magnesite (MgCO3) (R-3c) / PET-MAD-S 1.6 (machine-learned potential) / mean phonon thermal conductivity κ_ph at a temperature of 300 K 16.71 W/(m K) / lattice thermal conductivity perpendicular to the c axis at 300 K 16.47 W/(m K) / lattice thermal conductivity κ_L along c at 300 K 17.17 W/(m K) / κ_l,avg (300 K, no isotope scattering) 17.12 W/(m K); vs expt.: thermal conductivity = 5.82 W/(m K) (magnesite, 298 K, natural), thermal conductivity = 5.83 W/(m K) (magnesite), thermal conductivity = 5.84 W/(m K) (magnesite, 293 K)
ZnSe / PET-OMat-S (machine-learned potential) / mean atomic volume 24 Å³/atom; vs expt.: volume = 22.55 Å³/atom (diffraction)
1T-LiTiS2 (P-3m1) / PET-MAD-S 1.6 (machine-learned potential) / E_f -1.7 eV per atom
CaMg2Bi2 (P-3m1) / DFT (PBEsol) / E_f -0.6 eV per atom